Simulation summary

formula, space group, case, theory, remark, volume [Å³ per atom], measured
cubic PdAl₂, No. 225, -, r2SCAN+D3(BJ)-ATM, -, 17.0, -
tetragonal IrPdGe, No. 129, +2% biaxial strain in the (100) plane, DFT-r2SCAN, -, 16.0, -
cubic As₄GeS₈, No. 216, at 4.5 GPa, PET-OMat-S (machine-learned potential), -, 21.3, -
orthorhombic Ru₃CuAl₄, No. 65, -, PET-OMat-S (machine-learned potential), -, 13.6, -
tetragonal lead ferrotantalate (Pb₂FeTaO₆), No. 123, -3.6% biaxial strain in the (110) plane, DFT-r2SCAN, not the ground state, 12.3, -
Br, Cmce, -, rev-vdW-DF2, -, 30.8, "volume = 31.89 Å³/atom (5 K, diffraction)"
cubic Sc₄NiPt₃Cu₄Sn₄, No. 215, -, PET-OMat-S (machine-learned potential), -, 16.9, -
Ta2MoPt, P4/mmm, -, MACE-MPA-0 (machine-learned potential), -, 16.8, -
NiAgGa4, P4/mmm, -1% uniaxial strain along [001], PET-OMat-S (machine-learned potential), -, 17.6, -
monoclinic Y₅ScSb₆, No. 12, -, PET-OMat-S (machine-learned potential), -, 29.2, -
Ti2TaVGe2, Immm, -, MACE-MPA-0 (machine-learned potential), -, 16.1, -
hexagonal diamond elemental silicon, No. 194, -, DFT-PBEsol, -, 20.0, Si (Fd-3m): volume = 20.02 Å³/atom (diffraction)
orthorhombic silver tetrathioarsenate (Ag₃AsS₄), No. 31, +1% biaxial strain in the (100) plane, DFT-PBEsol, -, 21.9, unstrained Ag3AsS4 (Pmn21): volume = 22.33 Å³/atom (diffraction)
orthorhombic bismuth oxysulphide (Bi₂O₂S), No. 58, -, DFT-r2SCAN, doubtful: the cell may not be fully relaxed, 17.8, -
rhombohedral LiBi₂NbO₆, No. 146, R3 order with 71% unlike pairs, DFT-PBEsol, doubtful: a label or description may not fit the structure that was computed, 13.1, -
AlNbO4, P21212, +0.5% biaxial strain in the (100) plane, optPBE-vdW, -, 10.5, -
hexagonal KSrGeO₃F, No. 187, -, DFT-PBEsol, -, 19.0, -
HfZrTi2Nb4Ge4, Amm2, -, DFT-r2SCAN, -, 17.7, -
CaTiN2, I-42d, -, MS1, -, 14.6, "CaTiN2 (Pmmn): volume = 13.41 Å³/atom (293 K, diffraction)"
tetragonal Hf₂Ir₂Co₂ZnIn, No. 115, -, TPSS, -, 15.3, -
TaTi2W3Al2, C2, -, DFT-r2SCAN, -, 16.0, -
trigonal In₃NP₂, No. 156, -0.8% biaxial strain in the (0001) plane, DFT-r2SCAN, -, 21.9, -
rhombohedral CuGaSi₂O₆, No. 146, -1% biaxial strain in the (0001) plane, DFT-r2SCAN, -, 8.8, -
Ni7Al, Fm-3m, -, DFT-PBEsol, -, 10.7, -